Simulation summary

Sr2FeNbO6 in P21/c
functional: r2SCAN+U
remark: without LO-TO splitting
highest phonon wavenumber at q = 0 (without LO–TO splitting): 817 cm-1

NiNaIO6 in P312
functional: DFT (r2SCAN)
remark: without LO-TO splitting
highest phonon wavenumber at q = 0 (without LO–TO splitting): 715 cm-1

K3CuC4N4 in R3c
functional: DFT (r2SCAN)
remark: without LO-TO splitting
highest phonon wavenumber at q = 0 (without LO–TO splitting): 2145 cm-1
measured: highest zone-centre phonon 2094 cm⁻¹ (polarized infrared spectroscopy)

K3B6O10Br in R3m
functional: DFT (r2SCAN)
remark: without LO-TO splitting
highest phonon wavenumber at q = 0 (without LO–TO splitting): 1430 cm-1

Ba2ReO5 in Pnma
functional: DFT (r2SCAN)
remark: without LO-TO splitting
highest phonon wavenumber at q = 0 (without LO–TO splitting): 799 cm-1

SrS4O13 in C2/c
functional: DFT (r2SCAN)
remark: without LO-TO splitting
highest phonon wavenumber at q = 0 (without LO–TO splitting): 1418 cm-1

ordered Cd0.5Zn0.5SnAs2 in I-4
functional: r2SCAN+rVV10
remark: without LO-TO splitting
highest phonon wavenumber at q = 0 (without LO–TO splitting): 236 cm-1

TaOI2 in C2/m
functional: r2SCAN+rVV10
remark: without LO-TO splitting
highest phonon wavenumber at q = 0 (without LO–TO splitting): 401 cm-1

GaBe2CuSe4 in I-42m
functional: DFT (r2SCAN)
remark: without LO-TO splitting
highest phonon wavenumber at q = 0 (without LO–TO splitting): 508 cm-1

Na2Mn2O3 in P43212
functional: r2SCAN+U
remark: without LO-TO splitting
highest phonon wavenumber at q = 0 (without LO–TO splitting): 605 cm-1

BaNaBO3 in C2/m
functional: DFT (r2SCAN)
remark: without LO-TO splitting
highest phonon wavenumber at q = 0 (without LO–TO splitting): 1229 cm-1

MgCuLaTe3 in P21/m
functional: r2SCAN+rVV10
remark: without LO-TO splitting
highest phonon wavenumber at q = 0 (without LO–TO splitting): 227 cm-1

SnHgAg2Te2Se2 in C2
functional: r2SCAN+rVV10
remark: without LO-TO splitting
highest phonon wavenumber at q = 0 (without LO–TO splitting): 225 cm-1

CaRuO4 in I41/amd
functional: DFT (r2SCAN)
remark: without LO-TO splitting
highest phonon wavenumber at q = 0 (without LO–TO splitting): 884 cm-1

jarandolite CaB3O7H3
functional: DFT (r2SCAN)
remark: without LO-TO splitting
highest phonon wavenumber at q = 0 (without LO–TO splitting): 3701 cm-1

USiO4 in I41/amd
functional: r2SCAN+U
remark: without LO-TO splitting
highest phonon wavenumber at q = 0 (without LO–TO splitting): 911 cm-1